- cinnabar-type mercury monoxide: PBE+D3(BJ) (remark: without LO-TO splitting) highest Γ-point phonon frequency 552 1/cm
- hafnium(III) nitride (space group P63/mmc, #194), +3.6% uniaxial deformation along [0001]: r2SCAN (remark: without LO-TO splitting) highest Γ-point phonon frequency 584 1/cm
- disilver carbonate (space group P21/m, #11), ε_biax = +1.5% in the (100) plane: PET-OMAD-S+D3(BJ) (machine-learned potential) (remark: without LO-TO splitting) highest Γ-point phonon frequency 1482 1/cm
- TaNbN2 (space group P-6m2, #187), ε_biax = +3% in the (11-20) plane: PET-MAD-S 1.6 (machine-learned potential) (remark: without LO-TO splitting) highest Γ-point phonon frequency 600 1/cm
- VFeSi (space group F-43m, #216): PET-OMat-S (machine-learned potential) (remark: without LO-TO splitting) highest Γ-point phonon frequency 333 1/cm
- cesium hexabromoselenate(IV) (space group Fm-3m, #225): PBEsol (remark: without LO-TO splitting) highest Γ-point phonon frequency 218 1/cm
- Mg2ZrSiO6 (space group R3, #146): PBE (remark: without LO-TO splitting) highest Γ-point phonon frequency 690 1/cm
- BAlAsSb (space group R3m, #160): LDA (remark: without LO-TO splitting) highest Γ-point phonon frequency 612 1/cm
- Ir4GeSi3 (space group Pmc21, #26): SevenNet-0 (machine-learned potential) (remark: without LO-TO splitting) highest Γ-point phonon frequency 346 1/cm
- SiTi (space group Fm-3m, #225): PBE (remark: without LO-TO splitting) highest Γ-point phonon frequency 394 1/cm
- CdZnSeTe (space group P3m1, #156), ε_biax = +1% in the (0001) plane: Stillinger-Weber (force field) (remark: without LO-TO splitting) highest Γ-point phonon frequency 296 1/cm
- LiAu2 (space group P-3m1, #164): PET-OMat-S (machine-learned potential) (remark: without LO-TO splitting) highest Γ-point phonon frequency 402 1/cm
- IrCu5 (space group C2/m, #12): SevenNet-0 (machine-learned potential) (remark: without LO-TO splitting) highest Γ-point phonon frequency 247 1/cm
- tin monocarbide (space group P-6m2, #187): rev-vdW-DF2 (remark: without LO-TO splitting) highest Γ-point phonon frequency 705 1/cm
- half-Heusler TiPtSn, ε_biax = +3% in the (001) plane: PBEsol (remark: without LO-TO splitting) highest Γ-point phonon frequency 229 1/cm
- In4PAs3 (space group P-43m, #215): LDA (remark: without LO-TO splitting) highest Γ-point phonon frequency 304 1/cm
- CrMnPt2Cd2 (space group R3m, #160): PET-OMat-S (machine-learned potential) (remark: not the ground state; without LO-TO splitting) highest Γ-point phonon frequency 154 1/cm
- SnGeO4 (space group Cmmm), +4.5% uniaxial strain along [100]: rigid-ion Morse (force field) (remark: without LO-TO splitting) highest Γ-point phonon frequency 893 1/cm
- CuPt-ordered GaAlAs2, +1.5% [0001] uniaxial strain, lateral dimensions fixed: r2SCAN (remark: without LO-TO splitting) highest Γ-point phonon frequency 356 1/cm
- SiGe (space group Pmma, #51), ε_biax = +2% in the (010) plane: MACE-MPA-0 (machine-learned potential) (remark: without LO-TO splitting) highest Γ-point phonon frequency 386 1/cm [measured: Si0.5Ge0.5 (diamond-type random alloy, Fd-3m): highest zone-centre phonon = 490 cm⁻¹ (film, 300 K, Raman scattering)]
- Fe3TeO6 (space group R3): PET-OMat-S (machine-learned potential) (remark: without LO-TO splitting) highest Γ-point phonon frequency 609 1/cm
- LiYAgP2 (space group Pmmm, #47): PBEsol (remark: without LO-TO splitting) highest Γ-point phonon frequency 460 1/cm
- Cd3ZnS4 (space group P-43m, #215), ε_biax = +1% in the (001) plane: PBE+D3 (remark: without LO-TO splitting) highest Γ-point phonon frequency 309 1/cm
- wurtzite aluminium antimonide, ε_biax = +1.6% in the (0001) plane: PBEsol (remark: without LO-TO splitting) highest Γ-point phonon frequency 313 1/cm [measured: unstrained AlSb (F-43m): highest zone-centre phonon = 319 cm⁻¹ (infrared reststrahlen reflectivity)]
- GeY2S4 (space group I-4m2, #119): PET-OMat-S (machine-learned potential) (remark: without LO-TO splitting) highest Γ-point phonon frequency 263 1/cm
- B1 sodium fluoride, +1% uniaxial deformation along [110]: MACE-MPA-0 (machine-learned potential) (remark: without LO-TO splitting) highest Γ-point phonon frequency 208 1/cm [measured: unstrained NaF (Fm-3m): highest zone-centre phonon = 250.5 cm⁻¹]
- CaZnO2 (space group R3m, #160): MACE-MPA-0 (machine-learned potential) (remark: without LO-TO splitting) highest Γ-point phonon frequency 481 1/cm
- Ca3Zr2S4Te3 (space group I4mm, #107): MACE-MPA-0 (machine-learned potential) (remark: without LO-TO splitting) highest Γ-point phonon frequency 402 1/cm
- GaP (space group R-3m), +1.5% biaxial strain in the (0001) plane: PBEsol (remark: without LO-TO splitting) highest Γ-point phonon frequency 453 1/cm [measured: unstrained GaP (F-43m): highest zone-centre phonon = 364.2 cm⁻¹ (far-infrared ellipsometry)]
- RbLaS2 (space group R-3m, #166), ε_biax = -1% in the (0001) plane: PBE (remark: without LO-TO splitting) highest Γ-point phonon frequency 239 1/cm
- Li2Fe3NbO8 (space group R-3m, #166): MACE-MPA-0 (machine-learned potential) (remark: not the ground state; without LO-TO splitting) highest Γ-point phonon frequency 624 1/cm
- SnCdS2 (space group P4/mmm, #123): PBEsol (remark: without LO-TO splitting) highest Γ-point phonon frequency 200 1/cm